Simulation summary

Within GGA-PBEsol, SrAuIn (Pnma) (+0.75% biaxial strain in the (001) plane) is found to have a mean atomic volume of 26 Å^3/atom.
Within GGA-PBEsol, AuLuS3Sn (Cmcm, No. 63) is found to have a computed bandgap energy of 0.5 eV.
Within GGA-PBEsol, AsGa2P (P3m1, No. 156) is found to have a computed direct band gap of 0.738 eV. When GaP0.5As0.5 (alloy, F-43m) is measured, the smallest direct gap is 2.04 eV (polycrystal, 1e+17 carriers per cm³, 300 K, electroreflectance).
CdAl4P4Te (R3m) was studied in PET-OMat-S (machine-learned potential), where its wavenumber of the lowest-lying optical phonon at the Brillouin zone centre (negative if imaginary) equals 30.50 1/cm.
Within r²SCAN+D3(BJ), C4O2S4 (P21/c, No. 14) (under 0.5 GPa pressure) is found to have a mean atomic volume of 16 Å^3/atom. Measurements on C4O2S4 (P21/c) at ambient pressure find a volume of 17.27 Å³/atom (293 K, diffraction).
Within rev-vdW-DF2, S10V4Zr (P-3m1, No. 164) (under biaxial strain of -3% in the (0001) plane, other dimensions fixed) is found to have a magnetic moment of 0.0 μB per atom.
Within GGA-PBEsol, AsGa5P2Sb2 (I-4m2, No. 119) (remark: doubtful: the gap is so narrow that the bands may be inverted) is found to have a harmonic average of the effective mass of holes over crystal directions of 0.071 mₑ.
HfTa3Zn8 (P3m1, No. 156) (using the HfZr3Zn8 cell parameters) was studied in GGA-PBEsol, where its density of states N(E) averaged over approximately E_F ± 0.4 eV equals 0.786 states/eV per atom.
F3HgTl (Pm-3m, No. 221) was studied in SevenNet-l3i5 (machine-learned potential), where its mean atomic volume equals 20 Å^3/atom.
IrPd8 (I4/mmm, No. 139) was studied in SevenNet-0 (machine-learned potential), where its Voigt–Reuss–Hill shear modulus equals 47.19 GPa, its Hill-averaged Young's modulus equals 129.7 GPa, its C11 equals 253.1 GPa, its C12 equals 100.7 GPa, its C13 equals 156.5 GPa and its C33 equals 206.5 GPa.
CrB2 (R-3m) (-2.4% biaxial strain in the (10-10) plane) was studied in GGA-PBEsol, where its computed bandgap energy equals 0.0 eV. In the lab, unstrained CrB2 (P6/mmm) shows a band gap of 0 eV (a metal, no gap).
Within r²SCAN+D3(BJ), O1-NiO2 (P-3m1) is found to have a length of lattice vector a of 2.780 Å, a c of 4.350 Å, a mass per unit volume of 5.171 g/cc and an average nearest-neighbor distance ⟨d_NN⟩ of 1.861 Å.
Cs2PbCl4 (C2/m) was studied in GGA-PBEsol, where its harmonic average of the effective mass of holes over crystal directions equals 1.992 mₑ, its Voigt–Reuss–Hill shear modulus equals 8.83 GPa, its Hill-averaged Young's modulus equals 22.67 GPa, its ν_H equals 0.283 and its polycrystalline longitudinal elastic wave velocity v_l equals 2.609 km s⁻¹.
Within TPSS, Co2MoPt (I4/mmm, No. 139) (remark: doubtful: it includes the strain energy of another functional's geometry) is found to have an E_form of 0.0 eV atom⁻¹.
Ga6NP5 (P3m1, No. 156) ((0001) plane strained biaxially by +0.5%) was studied in r²SCAN, where its strain component in the direction normal to (0001) equals -0.229 %.
Within PBEsol+DMFT, Co3NiPt (R3m, No. 160) (+0.75% uniaxial strain parallel to [010]) is found to have a long-time d-shell moment in the paramagnet (maximum over sites) of 1.046 Bohr magnetons, a largest instantaneous d-shell magnetic moment of 1.714 Bohr magnetons and a mass enhancement m*/m of 2.506.
Within DSH, BiMgN4SbZn (Pc, No. 7) is found to have a median optical transition energy E_med of 5.577 eV.
Co7RhNi2 (P3m1) was studied in r²SCAN, where its E_form equals 0.0 eV atom⁻¹.
Within r²SCAN, Cu3F7Fe (Cmmm, No. 65) is found to have a mass per unit volume of 4.866 g/cc, an average nearest-neighbor distance ⟨d_NN⟩ of 1.963 Å, a length of lattice vector a of 6.615 Å, a length of lattice vector b of 10.17 Å, a c of 3.849 Å and a Cu-site bond distance averaged over the first neighbor shell of 2.249 Å.
H2Na2Te (C2/c, No. 15) was studied in AM05, where its Voigt–Reuss–Hill shear modulus equals 9.38 GPa, its Hill-averaged Young's modulus equals 24.11 GPa, its ν_H equals 0.285, its polycrystalline longitudinal elastic wave velocity v_l equals 3.275 km s⁻¹ and its polycrystalline transverse sound velocity equals 1.796 km s⁻¹.
CaSiZn (P63/mmc, No. 194) ((0001) plane strained biaxially by -2.25%) was studied in r²SCAN, where its length of lattice vector a equals 4.103 Å, its c equals 8.461 Å, its mass per unit volume equals 3.596 g/cc, its average nearest-neighbor distance ⟨d_NN⟩ equals 2.638 Å, its shortest Zn–neighbor distance in the first coordination shell equals 2.369 Å and its distance from zinc to the furthest atom in its first coordination sphere equals 2.369 Å.
Ba2BrInO3 (P4/nmm, No. 129) was studied in GGA-PBEsol, where its harmonic average of the effective mass of holes over crystal directions equals 0.883 mₑ, its Voigt–Reuss–Hill shear modulus equals 32.29 GPa, its Hill-averaged Young's modulus equals 82.26 GPa, its C11 equals 118.2 GPa and its C12 equals 67.08 GPa.
AsHf2KO6 (Amm2, No. 38) was studied in GGA-PBEsol, where its harmonic average of the effective mass of holes over crystal directions equals 1.839 mₑ.
alpha-nitrogen (N) (under 2 GPa pressure) was studied in rev-vdW-DF2 (remark: doubtful: the pseudopotential, basis or grid may have caused an error), where its mean atomic volume equals 16 Å^3/atom.
BaLa2MgS5 (I4/mcm, No. 140) was studied in GGA-PBEsol, where its mean atomic volume equals 24 Å^3/atom.
Within GGA-PBEsol, pyrite-type SnO2 (Pa-3) (+3.38% shear strain between [110] and [001]) is found to have an electron effective mass of 0.13 mₑ. When unstrained SnO2 (P42/mnm) is measured, the electron mass is 0.3 m_e (density-of-states).
Ta5Sb (Cmmm) was studied in MS-B86bl, where its density of states N(E) averaged over approximately E_F ± 0.2 eV equals 0.741 states/eV per atom and its relative energy vs. the P2/m polymorph equals 4.19 meV atom⁻¹.
Within PBEsol+SOC, KO6RbU2 (Fm-3m, No. 225) (+3% uniaxial strain parallel to [111]) is found to have a magnetic moment of 0.2 μB per atom.
Within PET-MAD-S 1.6 (machine-learned potential), InScSe2 (P-3m1, No. 164) (using the ScInTe2 cell parameters) is found to have a C44 of 10.58 GPa, a ν_H of 0.203, a polycrystalline longitudinal elastic wave velocity v_l of 3.180 km s⁻¹, a polycrystalline transverse sound velocity of 1.942 km s⁻¹ and an elastic Debye temperature θ_D of 202.8 K.
RuH3 (Pm-3m) (on the lattice of FeH3) was studied in r²SCAN (remark: doubtful), where its Voigt–Reuss–Hill shear modulus equals 189.1 GPa, its Hill-averaged Young's modulus equals 511.4 GPa, its C12 equals 309.3 GPa, its ν_H equals 0.352, its polycrystalline longitudinal elastic wave velocity v_l equals 9.187 km s⁻¹ and its polycrystalline transverse sound velocity equals 4.389 km s⁻¹.
FeNi5Pd2 (I4/mmm, No. 139) was studied in EAM (force field), where its C44 equals 87.18 GPa, its ν_H equals 0.340, its polycrystalline longitudinal elastic wave velocity v_l equals 4.761 km s⁻¹, its polycrystalline transverse sound velocity equals 2.344 km s⁻¹ and its elastic Debye temperature θ_D equals 341.2 K.
Within rVV10, C10H12P2O4 (P-1, No. 2) (under 2 GPa pressure) is found to have a harmonic average of the effective mass of holes over crystal directions of 1.756 mₑ.